Simulation summary

HSE06 predicts that MgAl2Se2Te2 (C2) has a bulk modulus of 35 GPa. HISS gives La2CuSi (11-20) (R3m) (4.2 Å slab) a work function of 2.74 eV. PET-OMat-S (machine-learned potential) predicts that neutral vanadium on the Pd site in VPt6Pd (P4/mmm) (32-atom simulation cell, with respect to the elemental phases) has a defect formation energy of -1.30 eV. As measured, ErPt (Pnma) has an ordered moment of 8.1 μB (polycrystal, for Er, 4.2 K, neutron diffraction). r²SCAN predicts that ErPt (Pnma) has a density of states within about 0.2 eV of the Fermi level of 1.586 states/eV per atom, a spin polarisation near the Fermi level of -67.14 % and a largest spin moment on one atom of 2.839 μB. HISS+SOC gives LiAg3Cl4 (I-42m) a calculated smallest direct gap of 4.007 eV. GGA-PBEsol predicts that the (010) surface of Cu2InSeS2 (Cc) (17.4 Å film) has a surface energy of 0.56 J/m². HSE06+D3(BJ) gives P(Se) (next to 2 Hf and 1 Ti) in ordered Hf0.75Ti0.25S1.25Se0.75 (Cm) (1/9 substitution) a calculated widest gap near the Fermi level of 0.918 eV and a calculated gap between filled and empty levels of 0.000 eV. HSE06 gives Sn(Ga) in HfFeCoGa (F-43m) (1/8 substitution) a density of states within about 0.4 eV of the Fermi level of 0.529 states/eV per atom.